Formula, Space group, Case, Theory, Formation energy [eV per atom], measured
Ga2O3, "Pbcn, No. 60", -, r²SCAN, -2.0, "Ga2O3 (monoclinic beta, C2/m): formation enthalpy -1090 kJ/mol"
Ba3Ge3SeSn, "Fmm2, No. 42", -, r²SCAN, -1.1, -
AlCuTe2, "P21/c, No. 14", -, r²SCAN+rVV10, -0.3, -
Ir2MnGa, Fm-3m, -, r²SCAN, -0.5, -
F3Nb10S16, "R3m, No. 160", -, r²SCAN+rVV10, -1.5, -
NbO3Sr, "Cmcm, No. 63", -, r²SCAN, -3.1, -
NiTe, "P4/nmm, No. 129", -, PBEsol, -0.2, NiTe (P63/mmc): formation enthalpy -38 kJ/mol (298 K)
C3CaMg, "P21/m, No. 11", -, r²SCAN+rVV10, -0.1, -
ordered Ga0.25Al0.75N, "P63mc, No. 186", -, rev-vdW-DF2, -1.3, -
N3Nb4Pt2, "P63/mmc, No. 194", spin-unpolarized, r²SCAN, -1.0, -
Ba23CdIn16P32, P2, no spin, HSEsol, -0.9, -
RbMgWN3, Cmcm, -, r²SCAN+rVV10, -0.8, -